DFT results

[PBEsol] In3Ni2 [P-3m1, #164], (11-20) in-plane biaxial strain of +2%, no out-of-plane cell relaxation (remark: without LO-TO splitting): highest optical phonon frequency at Γ = 191 1/cm
[r2SCAN] MgCd2HgSe4 [I-42m] (remark: without LO-TO splitting): highest optical phonon frequency at Γ = 282 1/cm
[r2SCAN+D3(BJ)] PtSnHf2Se8 [P2/m, #10], uniaxially strained by +2.4% along [100] (remark: without LO-TO splitting): highest optical phonon frequency at Γ = 241 1/cm
[SevenNet-l3i5 (machine-learned potential)] K2NiF4-type MnSr2O4, +1.2% (100) biaxial strain (remark: not the ground state; without LO-TO splitting): highest optical phonon frequency at Γ = 469 1/cm
[HSE06] distrontium cuprate [Immm, #71], +1.2% (001) biaxial strain (remark: without LO-TO splitting): highest optical phonon frequency at Γ = 498 1/cm
[r2SCAN] stannite copper magnesium tin sulfide (remark: without LO-TO splitting): highest optical phonon frequency at Γ = 367 1/cm
[r2SCAN] ZnLuPO [R-3m, #166], uniaxially strained by -2.4% along [1-100] (remark: without LO-TO splitting): highest optical phonon frequency at Γ = 490 1/cm
[r2SCAN] NbFr2SeCl5 [I4mm, #107], uniaxially strained by -3% along [001] (remark: without LO-TO splitting): highest optical phonon frequency at Γ = 342 1/cm
[PBEsol+D3] ordered CdS0.25Se0.5Te0.25 [P-4m2, #115] (remark: without LO-TO splitting): highest optical phonon frequency at Γ = 274 1/cm
[HSE06] InPd2 [R3m, #160] (remark: without LO-TO splitting): highest optical phonon frequency at Γ = 206 1/cm
[PBEsol] Mn3Ge [I4/mmm, #139], +1% (100) biaxial strain (remark: not the ground state; without LO-TO splitting): highest optical phonon frequency at Γ = 313 1/cm
[PET-OMAD-S (machine-learned potential)] Al2Cs2As2S [C2/m, #12] (remark: without LO-TO splitting): highest optical phonon frequency at Γ = 405 1/cm
[PET-MAD-S 1.6 (machine-learned potential)] Mo3ZrTi4C4 [R3m, #160] (remark: without LO-TO splitting): highest optical phonon frequency at Γ = 744 1/cm
[HSE06] InCo [Pm-3m, #221], lattice fixed to that of RhIn (remark: without LO-TO splitting): highest optical phonon frequency at Γ = 172 1/cm
[PBEsol] FeMn2Si [F-43m, #216], lattice fixed to that of Mn2FeGe (remark: doubtful; without LO-TO splitting): highest optical phonon frequency at Γ = 329 1/cm
[HSEsol+SOC] LiYTe2 [I41/amd] (remark: without LO-TO splitting): highest optical phonon frequency at Γ = 169 1/cm
[vdW-DF-cx] CuLi4Br5 [R3m, #160] (remark: without LO-TO splitting): highest optical phonon frequency at Γ = 380 1/cm
[r2SCAN] ordered Sc3Pd2Al0.5In0.5 [I4/mmm, #139] (remark: without LO-TO splitting): highest optical phonon frequency at Γ = 271 1/cm
[PBEsol] Co2Ge2Si [P-3m1, #164] (remark: without LO-TO splitting): highest optical phonon frequency at Γ = 334 1/cm
[PBEsol] wurtzite ZnO [P63mc] (remark: without LO-TO splitting): highest optical phonon frequency at Γ = 530 1/cm; vs experimental value: highest zone-centre phonon = 552 cm⁻¹ (the silent B1 mode, at 10 K, by inelastic neutron scattering, on a single crystal)
[LDA] HgGeS [P3m1, #156], +1.2% (0001) biaxial strain (remark: doubtful: it relaxed to a cell whose proportions differ from the given one's by over 8%; without LO-TO splitting): highest optical phonon frequency at Γ = 339 1/cm
[MACE-MPA-0 (machine-learned potential)] Bi3AgO6 [P2/m, #10] (remark: without LO-TO splitting): highest optical phonon frequency at Γ = 522 1/cm
[r2SCAN] ordered Hg0.5Zn0.5S0.5Se0.5 [R3m, #160], -1.5% (0001) biaxial strain (remark: without LO-TO splitting): highest optical phonon frequency at Γ = 299 1/cm
[PBEsol] FeCeGe3 [I4mm, #107], uniaxially strained by +1% along [001] (remark: without LO-TO splitting): highest optical phonon frequency at Γ = 329 1/cm